Calculated properties

At the PBEsol level, HfRh2Ga in I4/mmm, tetragonal shows a lowest zone-center optical phonon frequency (negative if imaginary) of 137.8 cm-1, a basal-plane resistivity due to electron-phonon scattering at 300 K of 64.59 μΩ cm, an e-ph resistivity at 300 K (I ∥ c) of 5.430 μΩ cm, a dimensionless electron–phonon coupling λ_el-ph of 0.243 and an electron mean free path at 300 K of 13.49 nm.

According to PBEsol, RbSnTe2F in P21/m, monoclinic (remark: without LO-TO splitting) has a highest-frequency Γ mode without LO–TO splitting of 329 cm-1.

At the PBEsol level, cobalt disilicide in I4/mcm, tetragonal (P = 3 GPa) (remark: without LO-TO splitting) shows a highest-frequency Γ mode without LO–TO splitting of 448 cm-1.

According to r2SCAN-L, rock-salt scandium monosulfide (+3.6% [110] uniaxial strain) has a V/N of 17.8 Å3/atom. Measurements on unstrained ScS (Fm-3m) find a volume of 17.23 Å³/atom (diffraction).

According to WC, RhCu2Ga in P4/mmm has a density of states within about 0.2 eV of the Fermi energy of 0.227 states/eV per atom and an avg. Fermi velocity v_F of 6.641 10⁵ m/s.

At the PBEsol level, BaCaAuAs in F-43m, cubic shows a lowest zone-center optical phonon frequency (negative if imaginary) of 62.11 cm-1 and an extraordinary minus ordinary refractive index of 0.000.

At the HSE06 level, L12 NiPt3 in Pm-3m, cubic (remark: doubtful) shows a formation energy of -0.14 eV per atom.

According to PET-MAD-S 1.6 (machine-learned potential), La2GeCN4F2 in C2/m, monoclinic has a V/N of 15.0 Å3/atom.

According to PBEsol, Gd2S3-type Sc2O3 in Pnma has a lowest zone-center optical phonon frequency (negative if imaginary) of 94.79 cm-1, a one-third of the trace of the high-frequency dielectric tensor of 5.686 and a directionally averaged long-wavelength refractive index of 2.385. In experiments on Sc2O3 (Ia-3), the electronic permittivity is 3.96 (square of refractive index) and the refractive index is 1.9943 (single crystal, at 589.3 nm, small-prism refractometry).

At the r²SCAN level, Zn3Al in I4/mmm, tetragonal shows a density of states within about 0.2 eV of the Fermi energy of 0.290 states/eV per atom, an avg. Fermi velocity v_F of 14.47 10⁵ m/s, a polarization-averaged intraband plasma energy of 11.66 eV, a Drude plasma frequency for light polarized in the basal plane of 11.86 eV, a bare c-axis plasma frequency ω_p,c of 11.24 eV and a ρ_0λ averaged over transport directions of 5.994 10⁻¹⁶ Ω m².

According to r²SCAN, YLuCo2 in Pm, monoclinic has a density of states within about 0.4 eV of the Fermi energy of 1.020 states/eV per atom, a highest Γ-point phonon frequency of the simulation cell of 284.9 cm-1 and a ΔE_mix vs. Cmcm YCo and Cmcm LuCo of 3.188 meV/atom.

According to PBEsol, indium monotelluride in Pnnm, orthorhombic has a lowest zone-center optical phonon frequency (negative if imaginary) of 18.55 cm-1.

At the r²SCAN level, carbon dioxide in C2221, orthorhombic shows a calculated band gap of 7.82 eV.

According to PBEsol, Ni6GaAs in P4/mmm, tetragonal has a formation energy of -0.30 eV per atom.

According to PBEsol, Rb4HCl3 in Cmmm, orthorhombic has a V/N of 33.3 Å3/atom.

According to PET-OMat-S (machine-learned potential), YPdAs in P-6m2, hexagonal has a lowest zone-center optical phonon frequency (negative if imaginary) of 47.75 cm-1.